Simulation summary

According to PBE+D3, rutile SnO2 (P42/mnm) (+1% uniaxial strain along [100]) has a harmonic mean of the directional hole effective masses of 1.564 m_e.
At the LDA level, Zn6SSe5 (Cm, No. 8) shows an electron effective mass m* of 0.10 m_e.
According to PET-OMat-S (machine-learned potential), SrAl2Te4 (I422) has a polycrystalline shear modulus in the Voigt-Reuss-Hill approximation of 13.54 GPa, a Hill Young's modulus EH of 33.88 GPa, an elastic stiffness coefficient c11 of 30.72 GPa, an elastic stiffness coefficient c12 of 18.18 GPa, an elastic stiffness coefficient c13 of 12.51 GPa and an elastic stiffness coefficient c33 of 61.68 GPa.
At the PBEsol level, Hg2SbI (P3m1, No. 156) (on the lattice of Hg2AsI) shows a mean nearest-neighbor separation of 2.797 angstrom and a mean distance between the antimony site and the 6 closest atoms of 2.842 angstrom.
According to vdW-DF-cx, NaMnBi (P4/nmm, No. 129) (+1.5% biaxial strain in the (110) plane) has a calculated lowest direct bandgap of 0.491 eV.
In the lab, WN (P-6m2) shows a volume of 10.23 Å³/atom (diffraction). At the r²SCAN level, WN (tungsten mononitride) (P63mc, No. 186) shows a mean atomic volume of 11.8 Å^3/atom.
When Cs3Mn2O4 (P21/c) is measured, the volume is 21.61 Å³/atom (298 K, diffraction). At the PBE+U level, Cs3Mn2O4 (Fddd, No. 70) shows a mean atomic volume of 20.7 Å^3/atom.
According to mBJ, Sc3Al2InN6 (Pmm2, No. 25) has a calculated lowest direct bandgap of 1.958 eV.
As measured, CuGaSe2 (I-42d) has a volume of 21.76 Å³/atom (293 K, diffraction). According to CHGNet 0.3.0+D3(BJ) (machine-learned potential), chalcopyrite CuGaSe2 (I-42d) has a mean atomic volume of 21.6 Å^3/atom.
At the PBE level, ordered W0.5Mo0.5O3 (P4mm, No. 99) (-1.2% biaxial strain in the (001) plane) shows a mean atomic volume of 14.4 Å^3/atom.
At the r²SCAN level, ZrTaVSi6 (P2, No. 3) (+1.5% uniaxial strain along [010]) shows a density of states N(E) averaged over approximately EF ± 0.2 eV of 0.267 states/eV per atom, a ΔE vs. the undeformed cell of 4.005 meV/atom and a longitudinal stress in uniaxial tension (+) or compression (−) of 5.947 GPa.
According to revPBE, NbWAsP3 (Cm, No. 8) has a density of states N(E) averaged over approximately EF ± 0.2 eV of 0.403 states/eV per atom.
According to PET-OMat-S (machine-learned potential), ordered Sc0.875In0.125N (P2/m, No. 10) (at 12 GPa) has a mean atomic volume of 11.1 Å^3/atom.
According to PBE, Co3CuTe4 (P2/m, No. 10) has a mean distance between the copper site and the 8 closest atoms of 2.732 angstrom.
According to PBEsol, Ge2SnTiO6 (R3m, No. 160) has a harmonic mean of the directional hole effective masses of 2.070 m_e.
At the GFN1-xTB (tight binding) level, an ultrathin sheet of ZrS2 (zirconium disulfide) (+1.5% uniaxial strain along a shortest lattice vector) (remark: without LO-TO splitting) shows a highest-frequency Γ mode without LO–TO splitting of 279 cm-1.
At the r²SCAN level, La2Rh2In (P4/mbm) (on the lattice of La2Rh2Cd) shows a calculated energy band gap of 0.00 eV.
According to PBE, Ga2AlPAs2 (Pm, No. 6) has a harmonic mean of the directional hole effective masses of 0.158 m_e, a polycrystalline shear modulus in the Voigt-Reuss-Hill approximation of 43.40 GPa, a Hill Young's modulus EH of 107.4 GPa, a Poisson's ratio (Voigt–Reuss–Hill average) of 0.237 and an estimated Vickers hardness (empirical correlation) of 6.553 GPa.
According to PBE, MgCu2O4 (I41/a) (at 3 GPa) has a change in cell volume of -2.227 %.
According to LDA, ordered TiSi0.5Ge0.5 (Pmmm, No. 47) (+3.38% shear strain between [001] and [010]) has a density of states N(E) averaged over approximately EF ± 0.2 eV of 0.558 states/eV per atom, a ΔE vs. the undeformed cell of -1.647 meV/atom and a shear stress τ of -0.800 GPa.
At the r²SCAN level, Heusler LiAg2In (Fm-3m, No. 225) (+2% uniaxial strain along [111]) shows a density of states N(E) averaged over approximately EF ± 0.2 eV of 0.269 states/eV per atom, a Fermi velocity averaged over the Fermi surface of 12.80 10⁵ m/s, a ΔE vs. the undeformed cell of 2.240 meV/atom and a longitudinal stress in uniaxial tension (+) or compression (−) of 2.150 GPa.
At the PBE level, Nb2VMn8Al (P3m1, No. 156) shows an E_f of -0.15 eV/atom.
At the PBE level, Ga3PAs2 (P3m1) shows a harmonic mean of the directional hole effective masses of 0.089 m_e, a polycrystalline shear modulus in the Voigt-Reuss-Hill approximation of 43.92 GPa, a Hill Young's modulus EH of 108.2 GPa, an elastic stiffness coefficient c11 of 132.5 GPa and an elastic stiffness coefficient c12 of 38.12 GPa.
According to PBE, K2NiF4-type strontium orthostannate (I4/mmm, No. 139) (-2.4% biaxial strain in the (100) plane) has an electron effective mass m* of 0.36 m_e.
According to MACE-MPA-0 (machine-learned potential), ordered Hf0.2Zr0.4Ti0.4N (R3m, No. 160) (+1.5% biaxial strain in the (0001) plane) has a mean atomic volume of 11.3 Å^3/atom.
According to PBE, ordered YTa0.5Nb0.5O4 (P2, No. 3) (-3% uniaxial strain along [010]) has a maximum first-shell bond length around niobium of 1.987 angstrom and a mean transverse strain ε_trans of 0.738 %.
According to optB88-vdW, ordered NbW0.5Mo0.5S4 (Pmm2, No. 25) (+1% biaxial strain in the (010) plane) has a density of states N(E) averaged over approximately EF ± 0.4 eV of 0.427 states/eV per atom.
At the Stillinger-Weber (force field) level, an ultrathin sheet of WTe2 (tungsten ditelluride) (+0.8% biaxial strain in its plane) shows a lowest zone-center optical phonon frequency (negative if imaginary) of 111.2 cm-1.
According to PBEsol, GeBiSbSe4 (I-4m2, No. 119) has an E_f of -0.20 eV/atom.
At the r²SCAN level, RbScHf2O6 (Amm2, No. 38) (at 2.5 GPa) shows a mean atomic volume of 13.6 Å^3/atom.
At the PBEsol level, ordered Ga0.5Al1.5O3 (R-3, No. 148) (+1% biaxial strain in the (0001) plane) (remark: without LO-TO splitting) shows a highest-frequency Γ mode without LO–TO splitting of 690 cm-1.
According to SevenNet-0 (machine-learned potential), Li4TiO4 (lithium orthotitanate) (Cmcm, No. 63) (+2.25% shear strain between [001] and [010]) has a ΔE vs. the undeformed cell of 0.651 meV/atom and a shear stress τ of 0.898 GPa.